Task: estimate the r2SCAN0 result for orthorhombic perovskite TbScO3 (with r2SCAN cell and atomic positions) (remark: 4f levels left out).
Answer: calculated lowest direct bandgap 7.50 eV
Experiment gives TbScO3 (Pnma) a band gap of 5.61 eV (film, ellipsometry).

Task: estimate the DD-r2SCANH with spin-orbit coupling result for monoclinic WO3 (No. 14) (with r2SCAN cell and atomic positions).
Answer: calculated lowest direct bandgap 3.36 eV
In experiments on WO3 (P21/c), the smallest direct gap is 3.5 eV (direct optical gap, photoelectrochemical).

Task: estimate the DFT (PBEsol) result for rhombohedral PrAlO3 (remark: 4f levels left out).
Answer: calculated lowest direct bandgap 4.05 eV

Q: What does HSEsol give for B1 MgS?
A: The calculated lowest direct bandgap is 4.91 eV.